Within PBE+D3(BJ), ordered Mo₀.₇₅W₀.₂₅S₂ [Imm2] (uniaxially strained by +1% along [100]) is found to have a unit cell dimension a of 3.181 Å, a lattice parameter b of 24.13 Å, a cell length c of 5.444 Å, a ρ of 5.786 g/cm^3, an avg. NN distance rNN of 2.398 Å and a shortest W–neighbor distance in the first coordination shell of 2.396 Å. Within DFT-PBE, Ga3AlP2As2 [Pmm2] is found to have a unit cell dimension a of 3.976 Å, a lattice parameter b of 3.976 Å, a cell length c of 11.24 Å, a ρ of 4.185 g/cm^3 and an avg. NN distance rNN of 2.419 Å. HfWTi₂O₈ [P4̄m2] was studied in DFT-PBE, where its unit cell dimension a equals 3.922 Å, its cell length c equals 9.832 Å, its ρ equals 6.434 g/cm^3, its avg. NN distance rNN equals 1.984 Å, its shortest Hf–neighbor distance in the first coordination shell equals 2.032 Å and its first-shell Hf bond distance (max.) equals 2.144 Å. Within r2SCAN+D3(BJ), Se [Pmma] (-3% biaxial strain parallel to (001)) is found to have a unit cell dimension a of 8.035 Å, a lattice parameter b of 2.619 Å, a cell length c of 4.370 Å, a ρ of 5.704 g/cm^3, an avg. NN distance rNN of 2.606 Å and a shortest Se–neighbor distance in the first coordination shell of 2.606 Å. As measured, unstrained Se (gray (metallic), hexagonal, P3121) has a density of 4.81 g/cm³ (293 K). Within DFT-PBE, WC-type MoP is found to have a unit cell dimension a of 3.242 Å, a cell length c of 3.195 Å, a ρ of 7.248 g/cm^3 and an avg. NN distance rNN of 2.461 Å. In the lab, it shows a = 3.222, c = 3.191 Å (hexagonal) and a density of 7.34 g/cm³ (hexagonal, 298 K). Within PBE+U, Li₄VReO₆ [C2/c] is found to have a unit cell dimension a of 5.134 Å, a lattice parameter b of 8.882 Å, a cell length c of 9.900 Å and an angle between the a and c axes of the conventional cell of 99.90 deg. Within r2SCAN+D3(BJ), demicheleite-(I) (BiSI) (uniaxially strained by -1.5% along [100]) is found to have a unit cell dimension a of 8.475 Å, a lattice parameter b of 4.178 Å, a cell length c of 10.45 Å, a ρ of 6.605 g/cm^3, an avg. NN distance rNN of 2.801 Å and a shortest S–neighbor distance in the first coordination shell of 2.595 Å. Experimentally, BiSI (Pnma) has a = 8.513, b = 4.176, c = 10.262 Å (powder X-ray diffraction, on the paper's own axes). Experimentally, unstrained BiSI (paraelectric phase I, Pnma) has a density of 6.75 g/cm³ (X-ray density). Within DFT-PBE, PbHfO₂S [P4/mmm] (3 GPa) is found to have a unit cell dimension a of 4.104 Å, a cell length c of 5.127 Å, a ρ of 8.649 g/cm^3, an avg. NN distance rNN of 2.324 Å, a shortest S–neighbor distance in the first coordination shell of 2.564 Å and a first-shell S bond distance (max.) of 2.902 Å. Within DFT-PBEsol, CoAgCu₂Al₆ [P3m1] is found to have a unit cell dimension a of 4.138 Å, a cell length c of 10.02 Å, a ρ of 5.095 g/cm^3, an avg. NN distance rNN of 2.422 Å, a shortest Al–neighbor distance in the first coordination shell of 2.348 Å and a first-shell Al bond distance (max.) of 3.072 Å. Within DFT-PBE, ordered In₀.₈Ga₀.₂Sb [Cm] is found to have a unit cell dimension a of 15.35 Å, a lattice parameter b of 4.647 Å, a cell length c of 11.34 Å, a ρ of 5.374 g/cm^3, an avg. NN distance rNN of 2.803 Å and an angle between the a and c axes of the conventional cell of 119.6 deg. LiZnSb [P4/nmm] was studied in DFT-r2SCAN, where its unit cell dimension a equals 4.279 Å, its cell length c equals 6.827 Å, its ρ equals 5.157 g/cm^3, its avg. NN distance rNN equals 2.784 Å, its shortest Sb–neighbor distance in the first coordination shell equals 2.746 Å and its first-shell Sb bond distance (max.) equals 3.070 Å. In the lab, LiZnSb (GaGeLi type, P63mc) shows a density of 5.222 g/cm³. Within DFT-PBE, InN [F4̄3m] is found to have a unit cell dimension a of 5.039 Å, a ρ of 6.689 g/cm^3, an avg. NN distance rNN of 2.182 Å, a shortest In–neighbor distance in the first coordination shell of 2.182 Å and a first-shell In bond distance (max.) of 2.182 Å. As measured, it has a = 4.98 Å (cubic, 300 K) and a density of 6.97 g/cm³ (cubic, X-ray).